Computed values

At the DFT (PBE) level, TaNbNi6 (space group Pmm2) shows a DOS near E$_F$ (about ±0.2 eV) of 0.648 states/eV per atom.

At the rigid-ion Morse (force field) level, ordered Ba$_{0.5}$Sr$_{0.5}$TiO$_3$ (space group P4mm) (+1% equibiaxial strain in (110)) (remark: doubtful) shows an energy relative to the unstrained structure of 2.646 meV per atom and an average in-plane normal stress (+ tensile, − compressive) of 3.360 GPa.

At the DFT (PBE) level, LiSbSe$_2$ (space group P3m1) shows a calculated energy gap of 0.6 eV.

At the DFT (PBE) level, L12 ScPd3 (space group Pm-3m) (on the lattice of LuPd3) shows an elastic stiffness coefficient c$_{44}$ of 65.22 GPa, a Voigt-Reuss-Hill Poisson ratio ν$_{VRH}$ of 0.299, an aggregate compressional wave velocity V$_P$ of 4.439 km/s, an isotropic aggregate V$_S$ of 2.377 km/s and a Debye temperature derived from elastic moduli of 306.5 K.

According to revTPSS, CaZrPd$_4$P$_4$ (space group C2/m) (remark: doubtful: it includes the strain energy of another functional's geometry) has a formation energy from the elements of -0.8 eV atom⁻¹.

At the MACE-MPA-0 (machine-learned potential) level, LiCaMg$_2$ (space group P4/mmm) ((001) biaxial strain, ε$_∥$ = +3.6%, ε$_⊥$ = 0) shows an energy relative to the unstrained structure of 9.034 meV per atom and an average in-plane normal stress (+ tensile, − compressive) of 1.444 GPa.

At the DFT (PBE) level, MgZn7O8 (space group Pm) (-0.5% uniaxial strain along [001]) shows a calculated minimum direct energy gap of 0.992 eV.

According to SevenNet-0 (machine-learned potential), CdFeSe2 (space group Cm) (+1.5% shear strain between [001] and [010]) (remark: doubtful) has an energy relative to the unstrained structure of 0.152 meV per atom and a shear stress σ$_s$ of 0.140 GPa.

At the DFT (PBEsol) level, In$_3$NPAs (space group P3m1) shows a volume per atom of 23 Å^3/atom.

According to r2SCAN meta-GGA, ordered Hf$_{0.2}$Ti$_{0.8}$N (space group I4/m) (in the HfZr$_4$N$_5$ lattice) has an average nearest-neighbor distance of 2.161 angstrom and an average Ti-site bond length (6 nearest neighbors) of 2.290 angstrom.

According to PBE0, Cd4SeTe3 (space group R3m) has a calculated minimum direct energy gap of 1.656 eV.

At the PBE+D3(BJ) level, ordered MoS$_{0.5}$SeTe$_{0.5}$ (space group Cm) (+2.4% strain applied along the [001] axis) shows a volume per atom of 20 Å^3/atom.

According to DFT (PBE), selenium (space group P3$_1$21) (remark: doubtful: it relaxed to a cell whose proportions differ from the given one's by over 8%) has a min. optical phonon freq. at Γ (imag. as negative) of 87.68 cm⁻¹.

At the GW (G₀W₀@PBEsol) level, ordered AlSe$_{0.5}$S$_{0.5}$ (space group P$\bar{6}$m2) (in the Ga$_2$SeS lattice) shows a calculated energy gap of 1.9 eV.

At the r2SCAN meta-GGA level, ordered Cd$_{0.5}$Zn$_{0.5}$S (space group P3m1) (+1.2% equibiaxial strain in (10$\bar{1}$0)) shows a unit-cell edge length c of 26.63 angstrom, a ρ$_{calc}$ of 4.429 g/cc, an average nearest-neighbor distance of 2.413 angstrom, a min. Cd–1NN distance of 2.512 angstrom, a maximum first-shell bond length around cadmium of 2.552 angstrom and a strain component in the direction normal to (10$\bar{1}$0) of -1.161 %.

At the PET-OMAD-S (machine-learned potential) level, WV$_2$ (space group Fd$\bar{3}$m) shows an aggregate compressional wave velocity V$_P$ of 5.443 km/s, an isotropic aggregate V$_S$ of 2.690 km/s and a Debye temperature derived from elastic moduli of 375.3 K.

According to LAK, Ge3SiO8 (space group C2/m) (-1% uniaxial strain along [001]) has a hole eff. mass (directional harmonic avg.) of 1.329 m0, an energy relative to the unstrained structure of 1.014 meV per atom and a uniaxial tensile stress (negative in compression) of -2.706 GPa.

At the GLLB-SC level, ordered GeS$_{0.25}$Se$_{0.75}$ (space group Pm) shows a hole eff. mass (directional harmonic avg.) of 0.607 m0.

According to vdW-DF-C09, Nb$_3$Mo$_3$CuAl (space group Pmm2) has a volume per atom of 16 Å^3/atom.

At the LAK level, lithia (space group Fm$\bar{3}$m) ((111) biaxial strain, ε$_∥$ = +2%, ε$_⊥$ = 0) (remark: doubtful; without LO-TO splitting) shows an ω$_{max}$(Γ) of 473 cm⁻¹. As measured, unstrained Li2O (antifluorite, Fm-3m) has a highest zone-centre phonon of 520 cm⁻¹ (powder, Raman spectroscopy).

At the MACE-MPA-0 (machine-learned potential) level, Ga$_5$AlAs$_6$ (space group P$\bar{4}$m2) (at 6 GPa) shows a volume per atom of 22 Å^3/atom.

According to PBE+D3(BJ), SnPtS$_2$Se$_2$ (space group C2/m) has a DOS near E$_F$ (about ±0.2 eV) of 0.061 states/eV per atom.

According to RPBE, HfNbN$_2$ (space group P$\bar{6}$m2) (remark: doubtful: it includes the strain energy of another functional's geometry) has a formation energy from the elements of -1.2 eV atom⁻¹.

At the SevenNet-l3i5 (machine-learned potential) level, cubic hafnia (space group Fm$\bar{3}$m) shows an energy difference ΔE with respect to the Pca21 phase of 57.85 meV per atom.

According to DFT (PBE), tetragonal pentatantalum trisilicide ((110) biaxial strain, ε$_∥$ = +1%, ε$_⊥$ = 0) has a DOS near E$_F$ (about ±0.4 eV) of 0.373 states/eV per atom.

According to HSE06@PBE, CsCdClI$_2$ (space group Pmmm) has a calculated energy gap of 2.5 eV.

At the rigid-ion Morse (force field) level, Li$_2$MnO$_2$ (space group P$\bar{3}$m1) shows a min. optical phonon freq. at Γ (imag. as negative) of 213.5 cm⁻¹.

At the r2SCAN meta-GGA level, α-manganese(II) sulfide (space group Fm$\bar{3}$m) (remark: not the ground state) shows a net spin moment of 2.5 Bohr magnetons per atom.

According to PBE+D3(BJ), ordered Hf$_{0.5}$Zr$_{0.5}$SSe (space group Cm) has a hole eff. mass (directional harmonic avg.) of 0.295 m0.

At the DFT (PBEsol) level, ZrNbO4 (space group R-3m) (-1.5% uniaxial strain along [11-20]) shows a volume per atom of 10 Å^3/atom.

According to HSE06@PBE, vacancy-ordered double perovskite Cs2SnCl6 (space group Fm-3m) has a calculated energy gap of 4.0 eV. In the lab, it shows an optical gap of 3.97 eV (cubic vacancy-ordered double perovskite, powder, UV-visible reflectance/absorption).

At the rev-vdW-DF2 level, WSbI (space group P$\bar{6}$m2) shows a ρ$_{calc}$ of 9.933 g/cc, an average nearest-neighbor distance of 2.810 angstrom, an a-axis length of 3.370 angstrom, a unit-cell edge length c of 14.70 angstrom and an average Sb-site bond length (3 nearest neighbors) of 2.797 angstrom.